Calculated properties

When farringtonite Mg3(PO4)2 (P2_1/c) is calculated with vdW-DF2, the ΔHf is -2.82 eV per atom. Experiment gives it a formation enthalpy of -3.0142 eV/atom (298 K). When C15 HfZn2 (Fd-3m) is calculated with vdW-DF2, the atomic volume is 17.7 Å³ per atom. In experiments on it, the volume is 16.34 Å³/atom (diffraction).